Calculated properties

In the lab, Mg2SiO4 (Pnma) at ambient pressure shows a volume of 10.31 Å³/atom (77 K, diffraction).
Q: What does PET-MAD-S 1.6 (machine-learned potential) give for magnesium orthosilicate (Mg2SiO4) (space group Cmc2_1, No. 36) (under 5 GPa pressure)?
A: The V/N is 8.4 Å³/atom.

Q: What does optPBE-vdW give for Ta3InB (space group Pm-3m)?
A: The V/N is 17.2 Å³/atom.

Q: What does DFT-r2SCAN give for ordered Cd0.75Zn0.25Se (space group Amm2, No. 38)?
A: The V/N is 27.2 Å³/atom.

Q: What does DFT-r2SCAN give for W3TiC4 (space group Cmmm, No. 65)?
A: The V/N is 10.3 Å³/atom.